Calculated properties

NbVMoO8 (niobium vanadium molybdenum oxide) (Cm); LDA+U; CBM effective mass 1.04 m0
SmTe (samarium(II) telluride) (P6_3/mmc), relaxed from the NiAs structure type; PET-OMat-S (machine-learned potential); volume per atom 31.6 Å³ per atom
IrO2 (P42/mnm), +1.5% biaxial strain in the (001) plane; GGA-PBEsol; lattice constant a 4.552 Å; c lattice constant 3.133 Å; crystallographic density Dx 11.47 g/cm3; mean nearest-neighbour (NN) spacing 1.977 Å; shortest Ir–X distance (X in the first shell) 1.977 Å; distance from iridium to the furthest atom in its first coordination sphere 1.999 Å; vs observed: unstrained IrO2 (P42/mnm): a = 4.498 Å (powder, X-ray diffraction), density = 11.7 g/cm³
Mg3PAs (Pmm2), +3% biaxial strain in the (001) plane; r²SCAN; volume per atom 23.8 Å³ per atom
MoCoSi4 (molybdenum cobalt silicide) (R-3m), 1.5 GPa; r²SCAN; N(E) within ~0.2 eV of EF 0.345 states/eV per atom
MoW3S2Se6, sheet, +2% biaxial strain in its plane; GGA-PBE (remark: doubtful); ionization potential (IP) 5.47 eV
GeC3O8 (C2), ε_[100] = +1%, uniaxial; GGA-PBEsol; CBM effective mass 0.87 m0
Sc2MnNi20C6 (Fm-3m); GGA-PBE; lattice constant a 10.47 Å
ScBiFe2O6 (R3); PBE+U; largest local magnetic moment (spin contribution) 4.124 μB
hexagonal SnFe3, spin-restricted; MS2 (remark: doubtful: it includes the strain energy of another functional's geometry); energy relative to the ferromagnetically initialized state 746.9 meV per Fe atom
LaCo2B2 (I4/mmm), +1.6% biaxial strain in the (001) plane, other dimensions held; GGA-PBEsol; calculated E_gap 0.00 eV; vs observed: unstrained LaCo2B2 (I4/mmm): band gap = 0 eV (metallic, no gap)
Pb2ZrTiO6 (lead zirconate titanate 50/50) (Pmm2); SevenNet-0 (machine-learned potential); volume per atom 14.5 Å³ per atom
K2Li2Ta3NbO12 (R3); GGA-PBE; calculated lowest direct bandgap 2.777 eV
ZrHfS2Se2 (P3m1); GLLB-SC; harmonic average of the effective mass of holes over crystal directions 0.396 m0
MgCdSSe (P3m1); GGA-PBE; polycrystalline shear modulus in the Voigt-Reuss-Hill approximation 16.59 GPa; Young's modulus (Voigt–Reuss–Hill average) 44.73 GPa; single-crystal elastic constant C11 72.83 GPa; single-crystal elastic constant C12 40.46 GPa; single-crystal elastic constant C13 33.64 GPa
TiGeSi (C2/c), -1.6% equibiaxial strain in (001); GGA-PBEsol; lattice constant a 4.804 Å; unit-cell edge length b 8.232 Å; c lattice constant 4.950 Å; crystallographic density Dx 5.759 g/cm3; mean nearest-neighbour (NN) spacing 2.561 Å; shortest Si–X distance (X in the first shell) 2.551 Å